Relaxed structures from a DFT study of interstitial Ag in La2O3 (Ia-3)

They can include metastable forms and reference structures, such as a clean host or a free molecule. Learned potentials proposed many of the starting structures, and made any amorphous part.

A periodic cell (AgLa32O48, charge +1), relaxed in r2SCAN:
81
Lattice="0 0 -11.3787 0 11.3787 0 11.3787 0 0" pbc="T T T"
La 0.008 5.683 -11.369
La 5.695 11.37 -11.372
O 4.108 1.463 -10.225
O 7.254 4.217 -10.239
O 1.61 7.152 -10.209
O 9.761 9.929 -10.183
O 10.208 1.608 -9.913
O 1.168 4.106 -9.912
O 6.885 7.305 -9.93
O 4.507 9.79 -9.918
O 7.148 1.181 -9.792
O 4.23 4.539 -9.804
O 9.929 6.884 -9.761
O 1.472 10.237 -9.814
La 5.664 2.838 -8.87
La 0.123 8.541 -8.861
La 3.162 0.02 -8.542
La 8.86 0.121 -8.524
La 8.206 5.565 -8.543
La 2.527 5.666 -8.525
Ag 8.535 8.531 -8.532
La 0.025 2.849 -8.196
La 5.568 8.524 -8.207
O 1.459 1.149 -7.263
O 9.917 4.506 -7.275
O 4.218 6.829 -7.255
O 7.137 10.181 -7.306
O 4.52 1.581 -7.155
O 6.859 4.079 -7.153
O 1.183 7.275 -7.149
O 10.182 9.76 -7.138
O 7.307 7.136 -6.885
O 4.08 9.912 -6.858
O 9.812 1.47 -6.828
O 1.581 4.225 -6.841
La 5.68 0.004 -5.697
La 2.843 2.512 -5.679
La 8.543 3.161 -5.666
La 5.698 5.68 -5.683
La 11.371 5.695 -5.696
La 2.839 8.196 -5.664
La 0.005 11.369 -5.679
La 8.525 8.86 -5.567
O 7.263 1.459 -4.538
O 4.118 4.227 -4.535
O 9.791 7.148 -4.505
O 1.582 9.911 -4.519
O 1.153 1.571 -4.227
O 10.225 4.108 -4.224
O 4.539 7.263 -4.229
O 6.829 9.811 -4.217
O 4.228 1.152 -4.117
O 7.155 4.519 -4.105
O 1.464 6.841 -4.108
O 9.913 10.207 -4.079
La 5.68 2.842 -3.174
La 0.022 8.524 -3.162
La 2.513 0.009 -2.844
La 8.196 0.024 -2.839
La 3.175 5.678 -2.846
La 8.871 5.663 -2.849
La 0.007 2.845 -2.513
La 5.667 8.542 -2.526
O 9.911 1.169 -1.582
O 1.461 4.535 -1.571
O 7.153 6.858 -1.609
O 4.224 10.224 -1.581
O 6.842 1.579 -1.463
O 4.535 4.117 -1.46
O 10.237 7.254 -1.471
O 1.151 9.803 -1.46
O 1.572 1.461 -1.154
O 4.107 7.154 -1.17
O 7.275 9.917 -1.182
O 9.802 4.229 -1.149
La 8.542 8.206 -0.121
La 11.37 0.008 -0.006
La 8.525 2.526 -0.02
La 2.845 3.175 -0.007
La 5.684 5.698 -0.009
La 2.851 8.87 -0.025

A periodic cell (AgLa32O48, atomic moments summing to 0.7 μB), relaxed in r2SCAN with forces of up to 0.20 eV/Å left:
81
Lattice="0 0 -11.3787 0 11.3787 0 11.3787 0 0" pbc="T T T"
La 2.812 3.148 -11.373
O 9.72 9.888 -10.278
O 4.121 1.46 -10.235
O 7.25 4.225 -10.23
O 1.556 7.111 -10.238
O 10.152 1.662 -9.962
O 1.134 4.1 -9.912
O 6.82 7.252 -9.926
O 4.573 9.793 -9.924
O 1.568 10.102 -9.903
O 7.123 1.158 -9.814
O 4.203 4.519 -9.808
O 9.883 6.808 -9.814
La 5.687 2.854 -8.878
La 11.332 8.438 -8.886
La 2.506 5.682 -8.543
La 8.168 5.682 -8.543
Ag 0.385 11.37 -8.54
La 3.314 11.371 -8.542
La 8.791 11.373 -8.541
La 11.33 2.925 -8.2
La 5.686 8.511 -8.207
O 9.884 4.558 -7.27
O 4.202 6.846 -7.277
O 7.124 10.205 -7.271
O 1.566 1.263 -7.182
O 4.573 1.572 -7.16
O 6.819 4.115 -7.159
O 1.134 7.264 -7.173
O 10.152 9.702 -7.123
O 7.251 7.141 -6.856
O 9.72 1.476 -6.807
O 1.557 4.254 -6.847
O 4.121 9.905 -6.848
La 2.845 2.525 -5.68
La 8.497 3.183 -5.686
La 5.663 5.694 -5.688
La 11.36 5.695 -5.683
La 2.812 8.217 -5.712
La 8.509 8.839 -5.689
La 5.689 11.373 -5.674
La 11.3 0.03 -5.588
O 7.249 1.466 -4.522
O 4.096 4.24 -4.523
O 9.773 7.14 -4.525
O 1.548 9.927 -4.538
O 1.143 1.589 -4.207
O 10.201 4.101 -4.234
O 4.493 7.282 -4.245
O 6.825 9.792 -4.225
O 4.213 1.164 -4.102
O 7.123 4.533 -4.101
O 1.448 6.851 -4.117
O 9.892 10.21 -4.079
La 5.669 2.847 -3.167
La 11.36 8.514 -3.181
La 3.152 5.681 -2.853
La 8.839 5.682 -2.852
La 2.509 11.372 -2.853
La 8.166 11.371 -2.853
La 11.36 2.851 -2.525
La 5.67 8.518 -2.538
O 9.891 1.155 -1.626
O 1.447 4.515 -1.59
O 7.123 6.832 -1.605
O 4.212 10.199 -1.605
O 6.826 1.573 -1.481
O 4.494 4.084 -1.459
O 10.202 7.263 -1.472
O 1.145 9.775 -1.499
O 1.548 1.437 -1.168
O 9.772 4.223 -1.18
O 4.095 7.125 -1.183
O 7.249 9.899 -1.183
La 11.3 11.334 -0.118
La 8.508 2.525 -0.015
La 5.663 5.673 -0.017
La 11.357 5.667 -0.022
La 8.497 8.182 -0.021
La 2.845 8.838 -0.025
La 5.687 11.37 -0.034

A periodic cell (AgLa64O96, charge +1), relaxed in r2SCAN:
161
Lattice="-11.3787 -11.3787 0 -11.3787 0 -11.3787 0 -11.3787 -11.3787" pbc="T T T"
O -13 -12.87 -21.6
O -15.923 -15.499 -21.294
O -18.547 -18.234 -21.176
La -14.568 -17.086 -19.912
La -14.008 -11.379 -19.912
Ag -11.07 -11.382 -19.912
La -17.074 -14.235 -19.586
La -11.408 -8.402 -19.552
O -18.521 -15.91 -18.65
O -12.472 -12.883 -18.563
O -15.61 -12.553 -18.637
O -9.884 -10.141 -18.589
O -18.203 -21.183 -18.539
O -15.912 -18.65 -18.529
O -21.18 -18.508 -18.219
O -15.465 -15.597 -18.226
O -13.001 -9.885 -18.224
La -14.222 -19.581 -17.068
La -17.054 -17.057 -17.057
La -19.906 -14.549 -17.066
La -14.21 -13.894 -17.069
La -17.081 -11.383 -17.053
La -8.507 -8.842 -17.053
La -11.377 -5.667 -17.043
La -11.435 -11.305 -16.913
O -15.479 -21.291 -15.903
O -18.641 -18.522 -15.908
O -12.96 -15.597 -15.915
O -9.817 -12.81 -15.904
O -15.492 -9.915 -15.904
O -12.536 -18.651 -15.602
O -18.222 -15.48 -15.603
O -15.888 -12.98 -15.615
O -10.198 -9.757 -15.576
O -12.547 -7.272 -15.599
O -15.597 -18.222 -15.48
O -21.29 -15.909 -15.477
O -9.917 -15.897 -15.491
O -12.849 -12.538 -15.465
O -7.143 -10.207 -15.479
La -17.057 -19.901 -14.546
La -11.371 -14.231 -14.541
La -19.574 -17.066 -14.221
La -13.89 -17.066 -14.223
La -14.567 -11.373 -14.213
La -8.85 -11.367 -14.206
La -3.188 -11.38 -14.23
La -13.908 -5.687 -14.22
La -11.371 -19.901 -13.905
La -17.054 -14.231 -13.899
La -5.698 -14.227 -13.898
La -11.381 -8.521 -13.88
O -12.849 -21.593 -12.98
O -9.917 -18.233 -12.959
O -15.594 -15.91 -12.964
O -18.52 -12.546 -12.97
O -7.149 -12.533 -12.965
O -12.842 -10.22 -12.973
O -9.911 -6.847 -12.968
O -21.574 -12.996 -12.871
O -12.533 -15.481 -12.842
O -10.213 -12.96 -12.843
O -15.91 -9.791 -12.845
O -4.511 -9.776 -12.83
O -6.847 -7.275 -12.842
O -12.544 -4.102 -12.844
O -12.963 -18.538 -12.53
O -18.635 -15.612 -12.536
O -7.283 -15.603 -12.544
O -15.478 -12.842 -12.54
O -4.113 -12.839 -12.539
O -9.793 -9.915 -12.53
O -12.969 -7.152 -12.54
La -8.555 -19.594 -11.373
La -17.049 -17.081 -11.389
La -11.376 -17.053 -11.383
La -5.711 -17.076 -11.385
La -14.218 -14.551 -11.376
La -19.884 -13.914 -11.395
La -8.534 -13.89 -11.376
La -17.05 -11.377 -11.397
La -11.378 -11.38 -11.376
La -5.701 -11.372 -11.391
La -14.225 -8.864 -11.379
La -2.833 -8.865 -11.376
La -8.532 -8.21 -11.378
La -11.377 -5.71 -11.401
La -14.249 -3.188 -11.389
O -9.789 -15.599 -10.216
O -12.963 -12.843 -10.216
O -18.632 -9.915 -10.224
O -7.273 -9.914 -10.218
O -15.495 -7.159 -10.226
O -4.087 -7.163 -10.218
O -9.8 -4.248 -10.228
O -10.239 -18.632 -9.904
O -15.908 -15.487 -9.917
O -6.839 -12.959 -9.917
O -18.204 -12.95 -9.908
O -1.094 -9.874 -9.883
O -12.542 -9.793 -9.92
O -10.216 -7.283 -9.921
O -9.882 -1.237 -9.861
O -12.841 -15.91 -9.795
O -9.914 -12.539 -9.794
O -15.605 -10.221 -9.798
O -4.233 -10.206 -9.806
O -7.142 -6.848 -9.797
O -12.858 -4.577 -9.811
La -11.377 -14.221 -8.858
La -17.055 -8.52 -8.875
La -5.697 -8.525 -8.86
La -11.407 -2.977 -8.896
La -8.854 -17.048 -8.532
La -19.44 -11.377 -8.534
La -13.894 -11.378 -8.532
La -8.203 -11.38 -8.534
La -8.853 -5.711 -8.538
La -3.187 -5.673 -8.533
La -11.379 -8.539 -8.209
La -5.673 -2.858 -8.196
O -15.6 -12.538 -7.266
O -9.915 -10.22 -7.276
O -12.842 -6.848 -7.272
O -1.479 -6.8 -7.255
O -7.166 -4.521 -7.274
O -6.841 -9.799 -7.15
O -4.546 -7.259 -7.151
O -10.237 -4.127 -7.167
O -10.213 -15.475 -7.146
O -12.539 -12.964 -7.146
O -9.79 -7.159 -6.853
O -7.27 -12.845 -6.849
O -12.964 -9.912 -6.847
O -4.112 -4.22 -6.843
O -7.249 -1.461 -6.847
La -14.22 -13.893 -5.686
La -11.377 -11.377 -5.691
La -8.536 -8.866 -5.694
La -2.872 -8.188 -5.677
La -11.375 -5.705 -5.685
La -5.707 -5.677 -5.683
La -8.552 -3.16 -5.701
La -5.67 0.001 -5.671
O -9.791 -12.841 -4.54
O -7.284 -7.148 -4.529
O -1.588 -4.224 -4.524
O -10.215 -9.793 -4.226
O -6.872 -4.085 -4.235
O -4.528 -1.584 -4.222
O -12.841 -12.532 -4.092
O -7.151 -10.219 -4.104
O -4.244 -6.839 -4.098
La -11.379 -14.232 -3.187
La -5.701 -8.524 -3.17
La -8.849 -11.386 -2.865
La -8.213 -5.686 -2.849
O -4.244 -4.535 -1.589
O -6.874 -7.286 -1.458
O -9.816 -9.945 -1.167
La -11.432 -11.449 -0.156

A periodic cell (AgLa64O96, charge +3), relaxed in r2SCAN:
161
Lattice="-11.3787 -11.3787 0 -11.3787 0 -11.3787 0 -11.3787 -11.3787" pbc="T T T"
O -12.906 -12.728 -21.667
O -18.501 -18.162 -21.187
O -15.612 -15.174 -21.127
La -13.858 -11.199 -20.029
Ag -14.222 -14.222 -19.914
La -14.587 -17.245 -19.799
La -17.314 -14.305 -19.572
La -11.354 -8.518 -19.572
O -15.476 -12.863 -18.968
O -12.831 -13.269 -18.701
O -18.602 -15.981 -18.598
O -9.945 -10.281 -18.641
O -18.246 -21.152 -18.534
O -15.902 -18.723 -18.502
O -21.188 -18.559 -18.216
O -15.536 -15.716 -18.161
O -12.965 -9.956 -18.236
La -8.545 -8.886 -17.062
La -14.213 -19.628 -17.01
La -17.113 -17.139 -17.018
La -19.949 -14.582 -17.023
La -11.371 -11.362 -17.025
La -14.315 -14.021 -16.873
O -15.504 -21.3 -15.899
O -18.701 -18.567 -15.868
O -12.97 -15.626 -15.874
O -9.825 -12.839 -15.925
O -15.497 -9.922 -15.938
O -12.522 -18.637 -15.617
O -18.233 -15.515 -15.587
O -15.967 -12.941 -15.629
O -10.299 -9.846 -15.628
O -12.549 -7.279 -15.583
O -21.297 -15.913 -15.473
O -9.913 -15.909 -15.493
O -12.876 -12.585 -15.531
O -7.185 -10.237 -15.491
O -15.624 -18.266 -15.446
La -17.105 -19.94 -14.526
La -11.368 -14.241 -14.538
La -3.162 -11.348 -14.25
La -19.593 -17.074 -14.202
La -13.904 -17.09 -14.197
La -14.562 -11.363 -14.219
La -8.871 -11.39 -14.214
La -13.887 -5.704 -14.224
La -11.343 -19.88 -13.923
La -17.081 -14.228 -13.883
La -5.699 -14.2 -13.913
La -11.397 -8.543 -13.881
O -12.822 -21.553 -13
O -9.882 -18.208 -12.955
O -15.61 -15.902 -12.97
O -18.528 -12.53 -12.974
O -7.156 -12.534 -12.958
O -12.857 -10.211 -12.973
O -10.234 -12.959 -12.852
O -21.59 -12.929 -12.86
O -15.902 -9.789 -12.86
O -9.957 -6.814 -12.905
O -12.534 -15.488 -12.836
O -4.546 -9.806 -12.831
O -6.88 -7.278 -12.824
O -12.48 -4.124 -12.816
O -15.476 -12.833 -12.565
O -4.097 -12.815 -12.575
O -9.803 -9.905 -12.557
O -12.943 -18.522 -12.55
O -18.653 -15.596 -12.54
O -7.243 -15.603 -12.527
O -12.952 -7.144 -12.505
La -14.131 -3.039 -11.577
La -8.519 -19.559 -11.386
La -17.069 -17.06 -11.375
La -11.377 -17.062 -11.375
La -14.221 -14.55 -11.378
La -19.875 -13.865 -11.425
La -8.57 -13.904 -11.396
La -17.054 -11.377 -11.386
La -11.397 -11.385 -11.372
La -5.697 -11.389 -11.374
La -14.229 -8.869 -11.373
La -2.855 -8.814 -11.438
La -8.531 -8.222 -11.366
La -11.341 -5.737 -11.394
O -9.795 -15.605 -10.207
O -12.974 -12.835 -10.213
O -18.637 -9.888 -10.23
O -7.274 -9.932 -10.222
O -15.484 -7.11 -10.211
O -4.114 -7.147 -10.233
O -9.819 -4.215 -10.22
O -10.199 -18.674 -9.913
O -15.904 -15.49 -9.919
O -18.209 -12.955 -9.934
O -6.897 -13.01 -9.914
O -12.547 -9.786 -9.917
O -1.165 -9.72 -9.945
O -10.232 -7.259 -9.91
O -9.842 -1.084 -9.852
O -12.839 -15.91 -9.794
O -9.929 -12.531 -9.804
O -15.611 -10.202 -9.8
O -4.225 -10.198 -9.79
O -7.162 -6.855 -9.789
O -12.968 -4.203 -9.481
La -11.391 -14.221 -8.853
La -17.092 -8.548 -8.873
La -5.693 -8.512 -8.868
La -11.13 -2.76 -8.878
La -8.232 -11.368 -8.55
La -8.903 -17.087 -8.527
La -19.545 -11.358 -8.542
La -13.903 -11.38 -8.521
La -8.837 -5.702 -8.524
La -3.166 -5.691 -8.54
La -11.376 -8.558 -8.204
La -5.677 -2.849 -8.213
O -15.607 -12.54 -7.271
O -9.908 -10.216 -7.282
O -12.843 -6.87 -7.281
O -1.458 -6.867 -7.264
O -7.14 -4.539 -7.267
O -6.839 -9.81 -7.161
O -10.172 -4.06 -7.158
O -10.238 -15.493 -7.134
O -12.541 -12.959 -7.145
O -4.525 -7.286 -7.149
O -7.248 -12.852 -6.85
O -9.796 -7.136 -6.851
O -4.095 -4.234 -6.85
O -7.272 -1.463 -6.863
O -12.955 -9.92 -6.832
La -14.223 -13.898 -5.686
La -11.379 -11.384 -5.691
La -5.728 -11.329 -5.675
La -8.54 -8.845 -5.706
La -2.842 -8.198 -5.692
La -11.371 -5.678 -5.697
La -5.676 -5.686 -5.696
La -0.015 -5.693 -5.678
La -8.5 -3.162 -5.679
La -5.69 -0.007 -5.695
O -9.792 -12.849 -4.53
O -7.269 -7.163 -4.512
O -1.59 -4.235 -4.499
O -7.113 -10.252 -4.165
O -10.19 -9.787 -4.246
O -6.835 -4.106 -4.22
O -4.531 -1.575 -4.232
O -12.835 -12.542 -4.094
O -4.215 -6.856 -4.091
La -11.363 -14.214 -3.183
La -5.674 -8.524 -3.185
La -8.854 -11.372 -2.869
La -8.2 -5.675 -2.858
O -4.193 -4.477 -1.539
O -6.77 -7.218 -1.442
O -9.743 -9.876 -1.203
La -11.328 -11.302 -0.053
La -5.697 -5.702 -0.05

A periodic cell (AgLa64O96, charge -1), relaxed in r2SCAN:
161
Lattice="-11.3787 -11.3787 0 -11.3787 0 -11.3787 0 -11.3787 -11.3787" pbc="T T T"
O -12.809 -12.84 -21.838
O -16.148 -15.64 -21.293
O -18.557 -18.264 -21.175
La -14.603 -17.125 -19.922
Ag -14.224 -14.222 -19.915
La -13.845 -11.32 -19.9
La -11.363 -8.513 -19.573
La -17.126 -14.235 -19.534
O -9.888 -10.185 -18.651
O -18.582 -15.918 -18.637
O -18.208 -21.188 -18.524
O -15.927 -18.685 -18.529
O -12.299 -12.803 -18.534
O -15.605 -12.297 -18.495
O -21.154 -18.523 -18.222
O -12.947 -9.864 -18.217
O -15.642 -15.602 -17.987
La -14.237 -19.588 -17.058
La -11.42 -17.026 -17.11
La -19.934 -14.563 -17.053
La -8.512 -8.865 -17.057
La -11.371 -5.697 -17.061
La -17.108 -17.092 -17.044
La -14.234 -13.843 -17.012
La -11.356 -11.338 -17.043
O -15.47 -21.311 -15.89
O -12.965 -15.565 -15.9
O -9.766 -12.836 -15.878
O -15.488 -9.89 -15.872
O -18.682 -18.563 -15.843
O -12.545 -18.62 -15.623
O -18.263 -15.485 -15.578
O -15.917 -12.948 -15.554
O -10.154 -9.766 -15.573
O -12.534 -7.292 -15.613
O -15.612 -18.258 -15.454
O -21.303 -15.913 -15.464
O -9.934 -15.902 -15.515
O -12.841 -12.519 -15.45
O -7.126 -10.245 -15.477
La -17.063 -19.934 -14.524
La -11.37 -14.21 -14.548
La -19.582 -17.077 -14.199
La -13.902 -17.05 -14.236
La -14.56 -11.364 -14.202
La -8.834 -11.384 -14.203
La -3.164 -11.393 -14.208
La -13.883 -5.704 -14.244
La -11.385 -19.889 -13.92
La -17.067 -14.231 -13.891
La -5.696 -14.234 -13.9
La -11.366 -8.554 -13.894
O -12.836 -21.565 -12.989
O -9.939 -18.202 -12.971
O -15.601 -15.909 -12.955
O -18.521 -12.534 -12.981
O -9.882 -6.913 -12.989
O -21.562 -12.96 -12.867
O -7.132 -12.544 -12.933
O -12.834 -10.236 -12.95
O -12.528 -4.12 -12.892
O -12.54 -15.468 -12.841
O -10.202 -12.976 -12.826
O -15.912 -9.777 -12.833
O -4.523 -9.825 -12.822
O -6.822 -7.281 -12.815
O -12.977 -18.513 -12.554
O -7.3 -15.609 -12.571
O -12.96 -7.18 -12.574
O -18.637 -15.61 -12.519
O -4.104 -12.879 -12.547
O -15.484 -12.838 -12.518
O -9.786 -9.942 -12.514
La -8.554 -19.584 -11.391
La -11.389 -17.062 -11.385
La -14.224 -14.549 -11.376
La -19.891 -13.886 -11.392
La -8.52 -13.903 -11.365
La -17.072 -11.375 -11.383
La -11.372 -11.392 -11.371
La -14.216 -8.867 -11.379
La -2.834 -8.858 -11.386
La -8.512 -8.234 -11.374
La -11.354 -5.712 -11.418
La -5.68 -5.695 -11.364
La -14.211 -3.223 -11.438
La -5.648 -11.42 -11.338
O -9.799 -15.603 -10.221
O -12.963 -12.847 -10.213
O -18.67 -9.926 -10.224
O -7.244 -9.936 -10.213
O -15.499 -7.203 -10.227
O -4.092 -7.154 -10.213
O -9.762 -4.226 -10.237
O -12.845 -4.769 -9.952
O -10.236 -18.642 -9.923
O -15.901 -15.485 -9.909
O -18.206 -12.963 -9.919
O -6.857 -12.964 -9.878
O -12.538 -9.802 -9.912
O -1.143 -9.759 -9.915
O -10.189 -7.303 -9.922
O -12.845 -15.906 -9.794
O -9.915 -12.544 -9.78
O -15.609 -10.241 -9.795
O -4.189 -10.211 -9.793
O -7.136 -6.867 -9.781
O -9.865 -1.15 -9.81
La -11.379 -14.229 -8.859
La -17.082 -8.556 -8.871
La -5.676 -8.55 -8.854
La -11.323 -2.83 -8.914
La -8.865 -17.07 -8.544
La -19.579 -11.38 -8.525
La -13.897 -11.382 -8.535
La -8.21 -11.372 -8.523
La -8.858 -5.698 -8.548
La -3.168 -5.691 -8.528
La -11.396 -8.521 -8.213
La -5.685 -2.845 -8.208
O -15.597 -12.545 -7.272
O -9.934 -10.204 -7.288
O -12.881 -6.857 -7.274
O -1.459 -6.83 -7.269
O -7.152 -4.528 -7.289
O -12.54 -12.964 -7.155
O -4.532 -7.27 -7.154
O -10.211 -4.103 -7.193
O -10.238 -15.488 -7.149
O -6.881 -9.768 -7.147
O -12.978 -9.915 -6.851
O -9.826 -7.133 -6.856
O -4.102 -4.224 -6.851
O -7.309 -12.842 -6.832
O -7.264 -1.468 -6.848
La -14.217 -13.9 -5.689
La -11.385 -11.373 -5.7
La -8.557 -8.837 -5.696
La -2.855 -8.204 -5.687
La -5.695 -5.679 -5.696
La -8.547 -3.166 -5.708
La -5.674 -0.009 -5.683
La -5.716 -11.358 -5.649
O -7.283 -7.127 -4.554
O -9.806 -12.835 -4.546
O -1.58 -4.23 -4.549
O -10.245 -9.786 -4.251
O -6.865 -4.091 -4.245
O -4.524 -1.599 -4.226
O -12.843 -12.536 -4.109
O -7.186 -10.155 -4.079
O -4.234 -6.833 -4.116
La -11.376 -14.214 -3.175
La -5.702 -8.514 -3.173
La -8.863 -11.367 -2.865
La -8.231 -5.683 -2.868
O -4.226 -4.547 -1.62
O -6.912 -7.3 -1.495
O -9.766 -9.883 -1.223
La -11.339 -11.352 -0.021
La -5.71 -5.729 -0.025

A periodic cell (AgLa64O96, charge -3), relaxed in r2SCAN:
161
Lattice="-11.3787 -11.3787 0 -11.3787 0 -11.3787 0 -11.3787 -11.3787" pbc="T T T"
O -12.733 -12.894 -21.894
O -18.566 -18.279 -21.177
O -16.21 -15.717 -21.237
La -14.564 -17.102 -19.902
Ag -14.22 -14.227 -19.91
La -13.88 -11.348 -19.925
La -17.101 -14.215 -19.572
La -11.372 -8.527 -19.573
O -18.603 -15.938 -18.63
O -12.235 -12.73 -18.591
O -9.875 -10.171 -18.65
O -18.204 -21.181 -18.527
O -15.93 -18.688 -18.52
O -15.543 -12.233 -18.415
O -21.155 -18.523 -18.219
O -12.938 -9.843 -18.2
O -15.713 -15.551 -17.932
La -11.467 -16.98 -17.159
La -14.241 -19.598 -17.057
La -17.115 -17.091 -17.055
La -19.919 -14.564 -17.064
La -8.507 -8.861 -17.052
La -11.368 -5.699 -17.06
La -14.212 -13.879 -17.035
La -17.092 -11.367 -17.018
La -11.363 -11.329 -17.046
O -15.479 -21.316 -15.894
O -9.753 -12.823 -15.87
O -15.489 -9.88 -15.857
O -18.685 -18.57 -15.829
O -12.97 -15.565 -15.835
O -12.572 -18.613 -15.629
O -18.275 -15.488 -15.568
O -10.137 -9.76 -15.568
O -12.53 -7.29 -15.614
O -21.302 -15.917 -15.467
O -9.937 -15.876 -15.524
O -15.933 -12.944 -15.533
O -12.83 -12.517 -15.45
O -7.121 -10.253 -15.486
O -15.624 -18.267 -15.443
La -17.062 -19.95 -14.503
La -11.366 -14.206 -14.54
La -19.584 -17.085 -14.199
La -13.909 -17.056 -14.23
La -14.56 -11.374 -14.213
La -8.812 -11.383 -14.187
La -3.156 -11.387 -14.215
La -13.882 -5.695 -14.233
La -11.382 -19.874 -13.941
La -17.068 -14.23 -13.894
La -5.698 -14.238 -13.911
La -11.36 -8.56 -13.899
O -12.821 -21.556 -13.002
O -9.941 -18.194 -12.963
O -15.604 -15.904 -12.95
O -18.52 -12.53 -12.982
O -12.834 -10.241 -12.958
O -9.875 -6.929 -13
O -21.546 -12.959 -12.879
O -7.128 -12.571 -12.926
O -12.511 -4.123 -12.915
O -12.534 -15.463 -12.821
O -10.204 -12.967 -12.822
O -15.915 -9.779 -12.834
O -4.495 -9.834 -12.819
O -6.814 -7.273 -12.813
O -12.966 -18.508 -12.552
O -7.309 -15.623 -12.582
O -4.094 -12.882 -12.613
O -12.957 -7.191 -12.591
O -18.643 -15.61 -12.517
O -15.481 -12.837 -12.512
O -9.793 -9.945 -12.506
La -8.56 -19.587 -11.394
La -11.387 -17.063 -11.383
La -14.224 -14.549 -11.374
La -19.901 -13.885 -11.384
La -8.524 -13.911 -11.372
La -22.707 -11.356 -11.392
La -17.074 -11.37 -11.389
La -11.376 -11.392 -11.374
La -14.217 -8.864 -11.382
La -2.828 -8.848 -11.39
La -8.496 -8.255 -11.375
La -17.08 -5.74 -11.403
La -11.353 -5.702 -11.432
La -5.684 -5.691 -11.365
La -14.233 -3.19 -11.411
La -5.597 -11.469 -11.29
O -9.803 -15.606 -10.214
O -12.966 -12.85 -10.215
O -18.667 -9.925 -10.229
O -7.235 -9.94 -10.19
O -15.506 -7.226 -10.249
O -4.087 -7.132 -10.221
O -9.759 -4.236 -10.243
O -12.902 -4.837 -10.033
O -10.241 -18.646 -9.921
O -15.903 -15.479 -9.908
O -18.199 -12.963 -9.923
O -6.92 -12.976 -9.876
O -12.543 -9.806 -9.916
O -1.137 -9.758 -9.928
O -10.181 -7.311 -9.936
O -12.846 -15.907 -9.789
O -9.935 -12.538 -9.777
O -15.61 -10.247 -9.795
O -4.185 -10.146 -9.785
O -7.133 -6.862 -9.79
O -9.841 -1.132 -9.818
La -11.38 -14.23 -8.857
La -17.071 -8.545 -8.872
La -11.342 -2.854 -8.874
La -5.681 -8.542 -8.848
La -8.849 -5.7 -8.552
La -8.86 -17.073 -8.54
La -19.581 -11.376 -8.53
La -13.897 -11.383 -8.537
La -8.219 -11.37 -8.52
La -3.167 -5.688 -8.528
La -11.387 -8.529 -8.221
La -5.684 -2.842 -8.211
O -15.595 -12.544 -7.279
O -9.936 -10.209 -7.279
O -12.883 -6.924 -7.285
O -1.457 -6.824 -7.273
O -7.13 -4.533 -7.294
O -12.537 -12.968 -7.158
O -4.523 -7.266 -7.152
O -10.144 -4.093 -7.195
O -10.242 -15.486 -7.148
O -6.887 -9.759 -7.135
O -9.831 -7.131 -6.881
O -4.097 -4.221 -6.851
O -7.26 -1.464 -6.856
O -7.308 -12.833 -6.828
O -12.981 -9.937 -6.846
La -14.214 -13.9 -5.692
La -17.053 -11.384 -5.689
La -11.382 -11.376 -5.699
La -8.57 -8.817 -5.695
La -2.85 -8.209 -5.686
La -5.69 -5.681 -5.695
La -8.538 -3.158 -5.7
O -9.8 -12.837 -4.553
O -7.272 -7.126 -4.564
O -1.58 -4.232 -4.556
O -10.252 -9.794 -4.254
O -6.859 -4.102 -4.25
O -4.529 -1.603 -4.249
O -12.839 -12.542 -4.115
O -7.19 -10.139 -4.07
O -4.23 -6.828 -4.111
La -11.374 -14.216 -3.174
La -5.704 -8.508 -3.17
La -8.859 -11.364 -2.872
La -8.25 -5.684 -2.884
O -4.236 -4.55 -1.621
O -6.928 -7.308 -1.501
O -9.758 -9.877 -1.241
